{"compound": "orthorhombic AuCd3Cu2Mg2", "space_group": "C222, orthorhombic", "method": "vdW-DF-C09", "calculated energy band gap [eV]": 0.00}
{"compound": "rhombohedral Cl6Cu2Rh", "space_group": "R-3, rhombohedral", "method": "PBEsol", "total magnetic moment per atom [μ_B/atom]": 0.11}
{"compound": "orthorhombic Al2CoZn", "space_group": "Cmcm, orthorhombic", "method": "PBEsol", "D(E) averaged from about 0.2 eV below to about 0.2 eV above EF [states/eV per atom]": 0.480, "degree of spin polarisation around EF [%]": 1.24, "Hill-averaged shear modulus GH [GPa]": 60.19, "Hill Young's modulus EH [GPa]": 154.4, "maximum spin magnetic moment on a single atom [μB]": 0.242, "polycrystalline Poisson's ratio ν (Hill average)": 0.282}
{"compound": "rhombohedral As3B5PSb", "space_group": "R3m, rhombohedral", "system": "+3% biaxial strain in the (10-10) plane", "method": "r²SCAN", "strain energy [meV atom⁻¹]": 25.90, "mean in-plane normal stress in the tension-positive convention [GPa]": 9.295}
{"compound": "SrAlGeH", "space_group": "P3m1", "system": "+2% biaxial strain in the (10-10) plane", "experiment": "unstrained SrAlGeH (P3m1): highest zone-centre phonon = 1250 cm⁻¹ (powder, infrared and inelastic neutron scattering)", "method": "rev-vdW-DF2", "remark": "without LO-TO splitting", "top zone-centre optical mode [1/cm]": 1192}
{"compound": "tetragonal AlAuCd2Te4", "space_group": "I-42m, tetragonal", "method": "AM05", "harmonic average of the effective mass of holes over crystal directions [mₑ]": 0.148}
{"compound": "rhombohedral Al7As3NP3", "space_group": "R3m, rhombohedral", "method": "r²SCAN", "V/N [Å³/atom]": 19.9}
{"compound": "AsSb", "space_group": "Fm-3m", "method": "LDA (VWN)", "remark": "doubtful: the k-mesh, or the interpolation on it, may be too coarse", "D(E) averaged from about 0.2 eV below to about 0.2 eV above EF [states/eV per atom]": 0.300, "Fermi velocity averaged over the Fermi surface [10⁵ m/s]": 7.290}